Calculated properties

Compound	Symmetry	System	Method	Volume [Å³ per atom]	experiment
LaGe3	Pm-3m	-	DFT (LDA)	21	-
MgTiSc2	Pmm2	pressurized to 8 GPa	MACE-MPA-0 (machine-learned potential)	19	-
Ge6S3SeTe2	C2/m	-	PET-MAD-S 1.6 (machine-learned potential)	23	-
Al2GaAs3	Imm2	-	GFN1-xTB (tight binding)	22	-
NaLuS2	R-3m	+4.5% uniaxial strain along [1-100]	DFT (r2SCAN)	22	unstrained NaLuS2 (R-3m): volume 21.69 Å³/atom (300 K, diffraction)
NbMoN2	P-3m1	ε_[0001] = +1%, uniaxial	DFT-PBE	11	-
MoCoSi	Amm2	ε_[001] = +0.5%, uniaxial	DFT-PBEsol	12	-
CsRbGe2Cl6	Pm	-1.6% uniaxial strain along [100]	SevenNet-0 (machine-learned potential)	36	-